Simulation summary

When Mo2SeCl2 [Cmcm] is calculated with HSE06, the computed band gap is 1.55 eV.

When LiGaO2 [I41/amd] is calculated with r2SCAN, the computed band gap is 4.13 eV. In experiments on LiGaO2 (Pna21), the band gap is 5.6 eV (powder, optical band gap).

We ran HSE06 on β-magnesium sulfate and found that its computed band gap is 7.90 eV.

We ran HSE06 on CdSb2O6 [P-31m] and found that its computed band gap is 3.56 eV. Experimentally, CdSb2O6 (P-31m) has a band gap of 3.48 eV (powder, diffuse reflectance).

We ran HSE06 on potassium metasilicate (K2SiO3) [Cmcm, no. 63] and found that its computed band gap is 5.57 eV.

When Ti3Ge [I-4, no. 82] is calculated with r2SCAN, the computed band gap is 0.00 eV.

We ran r²SCAN+U+rVV10 on CrOCl2 [Immm, no. 71] and found that its computed band gap is 0.00 eV.

We ran an optimally tuned hybrid with spin-orbit coupling on PtSrF6 [R-3, no. 148] and found that its computed band gap is 7.67 eV.

When LuCu2 [I4/mmm] is calculated with r2SCAN, the computed band gap is 0.00 eV. Experiment gives LuCu2 (Imma) a band gap of 0 eV (a metal, no gap).

When Mg2BaSb2 [Pnma, no. 62] is calculated with HSE06, the computed band gap is 1.28 eV.

When Zr9Ni8 [Immm] is calculated with r2SCAN, the computed band gap is 0.00 eV.

We ran HSE06 on TiYO3Br [C2/m, no. 12] and found that its computed band gap is 4.38 eV.